Computed values

formula & symmetry & system & functional & remark & result & experimental value \\
\hline
manganese(II) tungstate & P2/c, No. 13 & ferromagnetic & DFT-r2SCAN & - & max. atomic spin moment m$_{s}$ 4.422 μB & MnWO4 (wolframite, monoclinic P2/c): ordered moment = 4.5 μB (for Mn, 9 K, neutron diffraction) \\
TiTaWCo$_{9}$ & P3m1, trigonal & - & PET-OMat-S (machine-learned potential) & without LO-TO splitting & highest optical phonon frequency at Γ 279 1/cm & - \\
Cd3ZnHgSeTe4 & C222 & - & DFT-r2SCAN & - & computed minimum direct energy gap 0.742 eV & - \\
V$_{2}$W$_{3}$C$_{2}$N$_{3}$ & Pm, monoclinic & +3% biaxial strain parallel to (001) & DFT (LDA) & - & unit-cell parameter a 5.015 Å; b-axis lattice constant 2.823 Å; cell length c 7.380 Å; ρ$_{calc}$ 12.15 g/cm^3; avg. NN distance r$_{NN}$ 2.146 Å; minimum first-shell coordination distance d$_{min}$ of W 2.158 Å & - \\
TaSn & P$\bar{3}$m1, trigonal & - & DFT-PBEsol & - & average band velocity magnitude at E$_{F}$ 3.661 10⁵ m/s & - \\
RuPtO$_{4}$ & Cmmm, orthorhombic & +1.5% [010] uniaxial strain, lateral dimensions fixed & DFT-PBEsol & - & avg. NN distance r$_{NN}$ 1.961 Å; minimum first-shell coordination distance d$_{min}$ of Pt 2.007 Å; distance from platinum to the furthest atom in its first coordination sphere 2.012 Å & - \\
wurtzite GaN & - & uniaxial strain ε = -1% along [1$\bar{1}$00] & DFT-PBE & - & unit-cell parameter a 3.197 Å; cell length c 5.252 Å; ρ$_{calc}$ 5.941 g/cm^3; avg. NN distance r$_{NN}$ 1.960 Å; minimum first-shell coordination distance d$_{min}$ of N 1.960 Å; distance from nitrogen to the furthest atom in its first coordination sphere 1.975 Å & unstrained GaN (P63mc): a = 3.189, c = 5.186 Å (300 K); unstrained GaN (hexagonal, P63mc): density = 6.07 g/cm³ \\
Fe$_{2}$Co$_{4}$InSi & R$\bar{3}$m, rhombohedral & - & DFT (LDA) & - & net magnetic moment μ 1.3 Bohr magnetons per atom & - \\
ordered InSe0.125S0.125Te0.75 & Cmm2 & +2% [001] uniaxial strain & PBE0 & - & computed bandgap 1.2 eV & - \\
Hf2GeSiO8 & I-4 & - & DFT-PBEsol & - & m$_{e}$* 1.29 m_e & - \\
PdPb4 & Ccce & +0.5% uniaxial strain along [010] & DFT-PBEsol & - & distance from palladium to the furthest atom in its first coordination sphere 2.904 Å; avg. transverse strain ε$_{T}$ -0.178 % & - \\
Sr$_{2}$TiNbO$_{6}$ & I4/m, tetragonal & - & r2SCAN+rVV10 & - & density of states within about 0.2 eV of the Fermi energy 0.215 states/eV per atom & - \\
In2GaP2Sb & Imm2 & - & PET-OMat-S (machine-learned potential) & - & volume per atom 27 Å³ per atom & - \\
Zn$_{7}$CdS$_{8}$ & P3m1, trigonal & - & MACE-MPA-0 (machine-learned potential) & - & E$_{f}$ -0.8 eV/atom & - \\
MnFe$_{2}$Co & Pmmm, orthorhombic & uniaxial strain ε = -1.5% along [100] & DFT-PBE & - & volume per atom 11 Å³ per atom & - \\
AlB$_{3}$N$_{4}$ & P$\bar{6}$m2, hexagonal & at 8 GPa & rev-vdW-DF2 & - & volume per atom 8 Å³ per atom & - \\
AuIn$_{2}$ & Fm$\bar{3}$m, cubic & -0.5% biaxial strain parallel to (001) & MACE-MPA-0 (machine-learned potential) & - & elastic strain energy 0.281 meV per atom; average in-plane normal stress (+ tensile, − compressive) -0.362 GPa & - \\
Mg$_{3}$SSe$_{2}$ & Imm2, orthorhombic & - & SevenNet-l3i5 (machine-learned potential) & without LO-TO splitting & highest optical phonon frequency at Γ 319 1/cm & - \\
ThGa2 & I41/amd & +1.6% biaxial strain in the (001) plane & DFT-r2SCAN & - & out-of-plane strain normal to (001) -0.835 % & - \\
cubic SrNbO$_{3}$ & - & -1.5% biaxial strain parallel to (001) & DFT-r2SCAN & - & density of states within about 0.2 eV of the Fermi energy 0.240 states/eV per atom & - \\
SrZrO$_{3}$ & P4mm, tetragonal & - & DFT-PBE & - & volume per atom 15 Å³ per atom & SrZrO3 (Pnma): volume = 13.79 Å³/atom (diffraction) \\
GaP & Fm$\bar{3}$m, cubic & keeping the InP lattice & optB88-vdW & - & compression modulus 24 GPa & unstrained GaP (F-43m): bulk modulus = 88 GPa (293 K) \\
LiPt$_{2}$ & Fd$\bar{3}$m, cubic & - & DFT-PBEsol & - & volume per atom 17 Å³ per atom & volume = 18.29 Å³/atom (diffraction) \\
GeSi$_{5}$C$_{6}$ & P3m1, trigonal & - & DFT (LDA) & doubtful: it includes the strain energy of another functional's geometry & E$_{f}$ -0.1 eV/atom & - \\
BaSrIrO$_{4}$ & I4mm, tetragonal & uniaxial strain ε = -3% along [100] & DFT-PBE & - & density of states within about 0.2 eV of the Fermi energy 0.414 states/eV per atom; elastic strain energy 1.525 meV per atom; σ (uniaxial, tension positive) -2.605 GPa & - \\
ScInO$_{3}$ & C2/m, monoclinic & - & DFT-PBE & - & E$_{f}$ -2.5 eV/atom & - \\
LuCo3P2 & P6/mmm & - & PET-OMat-S (machine-learned potential) & - & E$_{f}$ -0.8 eV/atom & - \\
Ta$_{2}$Mo$_{4}$CN$_{5}$ & P3m1, trigonal & (0001)-plane biaxial strain: +2%, cell clamped out of plane & DFT-PBE & - & avg. NN distance r$_{NN}$ 2.214 Å; minimum first-shell coordination distance d$_{min}$ of Ta 2.229 Å; distance from tantalum to the furthest atom in its first coordination sphere 2.264 Å & - \\
In$_{4}$Ga$_{2}$P$_{3}$As$_{3}$ & Cm, monoclinic & -2.25% [001] uniaxial strain, lateral dimensions fixed & MACE-MPA-0 (machine-learned potential) & - & elastic strain energy 4.478 meV per atom; σ (uniaxial, tension positive) -2.485 GPa & - \\
RbO & F-43m & - & MACE-MPA-0 (machine-learned potential) & - & E$_{f}$ -0.7 eV/atom & RbO (Immm): formation enthalpy = -1.223 eV/atom (298 K) \\
Al$_{3}$P$_{2}$As & P3m1, trigonal & -2.4% biaxial strain parallel to (0001) & PET-OMAD-S (machine-learned potential) & - & elastic strain energy 13.27 meV per atom; average in-plane normal stress (+ tensile, − compressive) -4.277 GPa & - \\
HfZrSnSe$_{6}$ & P3m1, trigonal & - & PET-OMat-S+D3(BJ) (machine-learned potential) & - & elastic modulus C$_{44}$ 13.03 GPa & - \\